Simulation summary

crystal; space group; case; lab value; method; remark; result
trigonal Ta2SrBa3O9; P-3m1, #164; -; Ta2SrBa3O9 (P63/mmc): volume 16.34 Å³/atom (diffraction); BEEF-vdW; -; V/N 16.2 Å3/atom
Be4TeS3; Pm; -; -; rVV10; -; bulk modulus B 35 GPa
cubic GaBa3O; Pm-3m, #221; -; -; optB88-vdW; -; V/N 31.6 Å3/atom
GaAl3N3As; Pm; +0.8% uniaxial strain along [100]; -; PET-OMat-S (machine-learned potential); -; minimum optical phonon frequency ω_min at the Γ point (imaginary modes negative) 109.2 cm-1
tetragonal Rh2HfLa; P4/mmm, #123; -; -; SG4; -; minimum optical phonon frequency ω_min at the Γ point (imaginary modes negative) 62.45 cm-1
monoclinic SnHgNa2Se2S2; C2, #5; -; -; SevenNet-0 (machine-learned potential); -; bulk modulus B 27 GPa
rhombohedral ordered In0.25Ga0.75Sb; R3m, #160; -; -; rSCAN; doubtful: it includes the strain energy of another functional's geometry; ΔHf -0.21 eV atom⁻¹
orthorhombic WVN; Imma, #74; -; -; r2SCAN+SOC; -; ΔHf -0.59 eV atom⁻¹
rhombohedral NiCo2Ge2; R3m, #160; -; -; AM05; -; V/N 11.6 Å3/atom
Ti2Ru; I4/mmm; -; -; vdW-DF-cx; -; V/N 14.8 Å3/atom
hexagonal Cu2Ni3Y; P6/mmm, #191; +1.5% biaxial strain in the (0001) plane; -; HSE12s+SOC; -; calculated band gap 0.00 eV
tetragonal ordered Mg0.75Zn0.25Se; I-42m, #121; -; -; SevenNet-0 (machine-learned potential); -; V/N 26.1 Å3/atom